DFT results

PET-OMat-S (machine-learned potential) gives Au3In (Fm-3m) (remark: without LO-TO splitting) a highest phonon wavenumber at q = 0 (without LO–TO splitting) of 116 cm-1.
DFT-PBEsol gives W3MoSi8 (P2/m) (remark: without LO-TO splitting) a highest phonon wavenumber at q = 0 (without LO–TO splitting) of 446 cm-1.
DFT-PBEsol gives CaCd2P2 (P-3m1) (6 GPa) (remark: without LO-TO splitting) a highest phonon wavenumber at q = 0 (without LO–TO splitting) of 286 cm-1.
Tersoff (force field) gives ZB GaAs ((110) biaxial strain, ε = +2%) (remark: without LO-TO splitting) a highest phonon wavenumber at q = 0 (without LO–TO splitting) of 338 cm-1. When unstrained GaAs (F-43m) is measured, the highest zone-centre phonon is 269 cm⁻¹ (far-infrared ellipsometry).
DFT-PBE predicts that InAlO3 (R32) (remark: without LO-TO splitting) has a highest phonon wavenumber at q = 0 (without LO–TO splitting) of 649 cm-1.
MACE-MPA-0 (machine-learned potential) gives ScSnSe2I (I-4m2) (remark: without LO-TO splitting) a highest phonon wavenumber at q = 0 (without LO–TO splitting) of 223 cm-1.
DFT-PBEsol predicts that LuRh3B2 (P6/mmm) (remark: without LO-TO splitting) has a highest phonon wavenumber at q = 0 (without LO–TO splitting) of 626 cm-1.
DFT-PBE predicts that LiAg2Pb (Fm-3m) (with the lattice vectors of LiAg2Sn) (remark: without LO-TO splitting) has a highest phonon wavenumber at q = 0 (without LO–TO splitting) of 270 cm-1.
DFT-r2SCAN predicts that CsCl-type NiAl (remark: without LO-TO splitting) has a highest phonon wavenumber at q = 0 (without LO–TO splitting) of 309 cm-1.
PET-OMat-S (machine-learned potential) gives NaCl-type ErP (remark: without LO-TO splitting) a highest phonon wavenumber at q = 0 (without LO–TO splitting) of 208 cm-1.
Tersoff (force field) predicts that Si5Ge3 (P-43m) (1 GPa) (remark: without LO-TO splitting) has a highest phonon wavenumber at q = 0 (without LO–TO splitting) of 505 cm-1.
DFT-PBE gives In2NAs (Pmn2_1) ((001) biaxial strain, ε = +2.4%) (remark: without LO-TO splitting) a highest phonon wavenumber at q = 0 (without LO–TO splitting) of 451 cm-1.
DFT-PBEsol predicts that zinc blende InAs ((001) biaxial strain, ε = -2.4%) (remark: without LO-TO splitting) has a highest phonon wavenumber at q = 0 (without LO–TO splitting) of 223 cm-1. In the lab, unstrained InAs (F-43m) shows a highest zone-centre phonon of 215 cm⁻¹ (polycrystal, far-infrared reflectivity).
DFT-PBEsol gives TiSi3C4 (R3m) (remark: without LO-TO splitting) a highest phonon wavenumber at q = 0 (without LO–TO splitting) of 853 cm-1.
PET-OMat-S (machine-learned potential) predicts that CsCl-type AgF ((001) biaxial strain, ε = -2%) (remark: without LO-TO splitting) has a highest phonon wavenumber at q = 0 (without LO–TO splitting) of 145 cm-1. Experimentally, unstrained AgF (Fm-3m) has a zone-centre TO phonon of 176 cm⁻¹ (low temperature).
MACE-MPA-0 (machine-learned potential) gives HfCr3N4 (Cmmm) (remark: without LO-TO splitting) a highest phonon wavenumber at q = 0 (without LO–TO splitting) of 526 cm-1.